Simulation summary

| Compound | Symmetry | System | Functional | Result | experimental value |
|---|---|---|---|---|---|
| Li₂TaNbO₆ | R3, #146 | substitutional Pb impurity at the Li site (site 1 of 2), 1 out of 8 | DFT (PBE) | lattice parameter along the a axis 5.340 Å; unit cell dimension c 13.91 Å; average bond length at the dopant site (6 nearest neighbors) 2.528 Å; relative change in volume per atom 5.557 % | - |
| Ga₂AsSb | Pmm2, #25 | substitutional Sn impurity at the As site (site 3 of 3), doped with 8.33% tin | DFT (r2SCAN) | lattice parameter along the a axis 4.175 Å; b 4.188 Å; unit cell dimension c 17.81 Å; average bond length at the dopant site (4 nearest neighbors) 2.608 Å; relative change in volume per atom 0.944 % | - |
| B2 AlNi | Pm3̄m, #221 | substitutional Zn impurity at the Al site, 1 out of 16 | DFT (r2SCAN) | lattice parameter along the a axis 2.862 Å; average bond length at the dopant site (8 nearest neighbors) 2.500 Å; relative change in volume per atom 0.030 % | - |
| InGaPSb | Pmm2, #25 | - | DFT (r2SCAN) | lattice parameter along the a axis 4.206 Å; b 4.267 Å; unit cell dimension c 6.058 Å | - |
| CoB (cobalt monoboride) | Pnma, #62 | - | DFT (PBEsol) | lattice parameter along the a axis 5.078 Å; b 3.051 Å; unit cell dimension c 3.882 Å; ρ 7.702 g/cm³; mean nearest-neighbor separation 1.952 Å; average bond length from Co to its 7 closest atoms 2.090 Å | a = 5.247, b = 3.045, c = 3.954 Å (Guinier powder XRD, on the paper's own axes), density 7.25 g/cm³ (single crystal, 291 K, specific gravity) |
| Ga₂TeSe | R3m, #160 | (0001) biaxial strain ε_∥ = -1.2%, ordered-cell indexing | rev-vdW-DF2 | lattice parameter along the a axis 3.913 Å; unit cell dimension c 24.81 Å | - |
| Ba3Al2Si2 | Immm | Ge substituting for Si, 10% Ge | DFT (PBEsol) | lattice parameter along the a axis 4.266 Å; b 5.019 Å; unit cell dimension c 19.79 Å; average bond length at the dopant site (2 nearest neighbors) 2.564 Å; relative change in volume per atom 0.156 % | - |
| MgPbSSe | R3m, #160 | substitutional Cl impurity at the Se site, doped with 25% chlorine | DFT (PBEsol) | lattice parameter along the a axis 3.887 Å; unit cell dimension c 20.79 Å; average bond length at the dopant site (6 nearest neighbors) 2.929 Å; relative change in volume per atom -0.924 % | - |
| Ga₃AlAs₄ | Pmm2, #25 | substitutional Zn impurity at the Ga site (site 2 of 2), 1 out of 12 | DFT (PBEsol) | lattice parameter along the a axis 4.017 Å; b 8.035 Å; unit cell dimension c 5.683 Å; average bond length at the dopant site (4 nearest neighbors) 2.426 Å; relative change in volume per atom -0.366 % | - |
| In₂GaAl₂As₅ | Cm, #8 | - | DFT (PBEsol) | lattice parameter along the a axis 7.144 Å; b 4.126 Å; unit cell dimension c 17.03 Å | - |
| wolframite InTaO4 | P2/c | - | DFT (r2SCAN) | lattice parameter along the a axis 4.848 Å; b 5.811 Å; unit cell dimension c 5.179 Å; ρ 8.190 g/cm³; mean nearest-neighbor separation 1.967 Å; conventional unit-cell parameter β 91.30 ° | a = 4.826, b = 5.775, c = 5.155 Å (wolframite, powder XRD, on the paper's own axes) |
| Ni₃In₂Bi₂ | C2/m, #12 | - | DFT (PBE) | lattice parameter along the a axis 12.90 Å; b 4.179 Å; unit cell dimension c 5.526 Å; ρ 9.693 g/cm³; mean nearest-neighbor separation 2.649 Å; conventional unit-cell parameter β 108.6 ° | - |
| CaGa₂Sb₂ | R3̄m, #166 | - | DFT (r2SCAN) | lattice parameter along the a axis 4.305 Å; unit cell dimension c 26.15 Å | - |
| marcasite-type ruthenium diantimonide | Pnnm, #58 | - | DFT (r2SCAN) | lattice parameter along the a axis 5.977 Å; b 6.713 Å; unit cell dimension c 3.214 Å | a = 5.951, b = 6.674, c = 3.179 Å (diffraction, on the paper's own axes) |
| FeCoSi₄ | R3̄m, #166 | - | DFT (PBEsol) | lattice parameter along the a axis 3.766 Å; unit cell dimension c 18.46 Å; ρ 4.988 g/cm³; mean nearest-neighbor separation 2.306 Å; shortest interatomic distance 2.306 Å | - |
| Hf₂TiVO₈ | Pm, #6 | substitutional Ta impurity at the Hf site (site 1 of 2), 1 out of 4 | DFT (PBE) | lattice parameter along the a axis 6.278 Å; b 3.936 Å; unit cell dimension c 9.043 Å; average bond length at the dopant site (5 nearest neighbors) 1.954 Å; relative change in volume per atom 0.234 % | - |
| HfMoN2 | P-6m2 | - | DFT (r2SCAN) | lattice parameter along the a axis 2.984 Å; unit cell dimension c 5.576 Å; ρ 11.68 g/cm³; mean nearest-neighbor separation 2.194 Å; average bond length from Mo to its 6 closest atoms 2.171 Å | - |
| In₅PAs₄ | Cm, #8 | - | DFT (r2SCAN) | lattice parameter along the a axis 7.431 Å; b 4.290 Å; unit cell dimension c 17.69 Å | - |
| TaNbAsP | Imm2 | - | DFT (PBEsol) | lattice parameter along the a axis 3.360 Å; b 3.388 Å; unit cell dimension c 11.46 Å; ρ 9.665 g/cm³; mean nearest-neighbor separation 2.539 Å; shortest interatomic distance 2.510 Å | - |
| Ba3SrCo4O12 | Pm | Fe substituting for Co (site 1 of 4), 12.5% Fe | DFT (PBEsol) | lattice parameter along the a axis 4.736 Å; b 5.554 Å; unit cell dimension c 9.564 Å; average bond length at the dopant site (6 nearest neighbors) 1.853 Å; relative change in volume per atom 0.179 % | - |
| Fe₃CoB₄ | Amm2, #38 | substitutional Ni impurity at the Fe site (site 1 of 2), 1 out of 9 | DFT (PBEsol) | lattice parameter along the a axis 6.004 Å; b 2.809 Å; unit cell dimension c 7.285 Å; average bond length at the dopant site (7 nearest neighbors) 2.123 Å; relative change in volume per atom -0.075 % | - |
| GeSi₂N₄ | Pm, #6 | - | DFT (PBE) | lattice parameter along the a axis 7.812 Å; b 2.996 Å; unit cell dimension c 7.841 Å | - |
| Sr₂NI (strontium nitride iodide) | R3̄m, #166 | substitutional S impurity at the N site, 1 out of 7 | DFT (PBEsol) | lattice parameter along the a axis 4.019 Å; unit cell dimension c 22.96 Å; average bond length at the dopant site (6 nearest neighbors) 2.900 Å; relative change in volume per atom 2.318 % | - |
| SnSi4C | P3m1 | under -1.6% of biaxial strain in the (0001) plane (on the ordered crystal's own axes) | DFT (PBEsol) | lattice parameter along the a axis 3.613 Å; unit cell dimension c 9.577 Å | - |
| Si₄C₃Ge | Pmm2, #25 | substitutional Al impurity at the Si site (next to 2 C), 1 out of 16 | DFT (r2SCAN) | lattice parameter along the a axis 3.121 Å; b 6.751 Å; unit cell dimension c 4.686 Å; average bond length at the dopant site (2 nearest neighbors) 2.010 Å; relative change in volume per atom -0.034 % | - |
| NbWSe₄ | P3̄m1, #164 | substitutional As impurity at the Se site (site 4 of 4), 1 out of 24 | PBE+D3(BJ) | lattice parameter along the a axis 3.341 Å; unit cell dimension c 25.27 Å; average bond length at the dopant site (3 nearest neighbors) 2.587 Å; relative change in volume per atom -0.453 % | - |
| WMoO₆ | P4cc, #103 | substitutional N impurity at the O site (next to 1 W), 1 out of 24 | DFT (r2SCAN) | lattice parameter along the a axis 5.211 Å; unit cell dimension c 8.031 Å; ⟨d_NN⟩ at the dopant site 1.810 Å; relative change in volume per atom 0.497 % | - |
| Cd₅S₃SeTe | R3m, #160 | substitutional As impurity at the Te site, 1 out of 4 | DFT (PBEsol) | lattice parameter along the a axis 4.208 Å; unit cell dimension c 52.28 Å; average bond length at the dopant site (4 nearest neighbors) 2.561 Å; relative change in volume per atom -1.390 % | - |
| TaMoSe₄ | Cm, #8 | - | PBE+D3(BJ) | lattice parameter along the a axis 12.55 Å; b 3.359 Å; unit cell dimension c 5.830 Å; ρ 8.102 g/cm³; mean nearest-neighbor separation 2.551 Å; conventional unit-cell parameter β 98.76 ° | - |
| In₃GaN₄ | Cm, #8 | - | DFT (PBEsol) | lattice parameter along the a axis 12.67 Å; b 3.442 Å; unit cell dimension c 5.980 Å; ρ 6.776 g/cm³; mean nearest-neighbor separation 2.049 Å; conventional unit-cell parameter β 117.9 ° | - |
| β-germanium(IV) nitride | - | - | DFT-LDA | lattice parameter along the a axis 7.997 Å; unit cell dimension c 3.062 Å | a = 8.028, c = 3.077 Å (β) |
| 1T-hafnium disulphide | P3̄m1, #164 | substitutional Sb impurity at the Hf site, biaxial ε_∥ = +3% on (0001), doping level 1/9 | PBE+D3(BJ) | lattice parameter along the a axis 3.706 Å; unit cell dimension c 5.673 Å; average bond length at the dopant site (6 nearest neighbors) 2.637 Å; relative change in volume per atom -0.985 % | - |